Compound, Space group, Case, Theory, Result, expt.
MoO2, "Pnma, no. 62", -, HSE06, mean atomic volume 11 Å^3/atom, MoO2 (P21/c): volume 10.83 Å³/atom (diffraction)
Co3MnGe2, "P-3m1, no. 164", (0001) facet, r2SCAN, WF 4.3 eV, -
Pt3Y2Ge5, "Cmc21, no. 36", -, r2SCAN, G 52 GPa; E-modulus 136 GPa, -
Al2CaAs2, "R-3m, no. 166", -, r2SCAN, heat of formation -0.8 eV per atom, -